CaSnP2Se6 (R3); r2SCAN meta-GGA (remark: without LO-TO splitting); maximum zone-center phonon frequency (no LO-TO splitting) 478 cm^-1
W(BO3)2 (P-3); r²SCAN+rVV10 (remark: without LO-TO splitting); maximum zone-center phonon frequency (no LO-TO splitting) 1216 cm^-1
Au1 K1 S1 (Cmcm); r²SCAN+rVV10 (remark: without LO-TO splitting); maximum zone-center phonon frequency (no LO-TO splitting) 331 cm^-1
Bi1 Br2 Li1 Se1 (Cmcm); r²SCAN+D4 (remark: without LO-TO splitting); maximum zone-center phonon frequency (no LO-TO splitting) 421 cm^-1
Li2 Na1 Sb1 (R3m); r2SCAN meta-GGA (remark: without LO-TO splitting); maximum zone-center phonon frequency (no LO-TO splitting) 368 cm^-1
K1 O4 Rb1 W1 (Cmcm); r2SCAN meta-GGA (remark: without LO-TO splitting); maximum zone-center phonon frequency (no LO-TO splitting) 944 cm^-1
As2 Li5 Na1 (R-3m); r2SCAN meta-GGA (remark: without LO-TO splitting); maximum zone-center phonon frequency (no LO-TO splitting) 445 cm^-1
As8 P6 Sr3 (P21/c); r²SCAN+rVV10 (remark: without LO-TO splitting); maximum zone-center phonon frequency (no LO-TO splitting) 377 cm^-1
As1 Cu1 Na2 (Cmcm); r²SCAN+rVV10 (remark: without LO-TO splitting); maximum zone-center phonon frequency (no LO-TO splitting) 300 cm^-1
F5 Hf1 Na1 (Cmcm); r2SCAN meta-GGA (remark: without LO-TO splitting); maximum zone-center phonon frequency (no LO-TO splitting) 609 cm^-1
zinc blende GaSb; r2SCAN meta-GGA (remark: without LO-TO splitting); maximum zone-center phonon frequency (no LO-TO splitting) 223 cm^-1; vs expt.: highest zone-centre phonon = 226 cm⁻¹ (by Raman scattering, on a bulk sample)
F7 Lu2 Rb1 (I-4m2); r2SCAN meta-GGA (remark: without LO-TO splitting); maximum zone-center phonon frequency (no LO-TO splitting) 544 cm^-1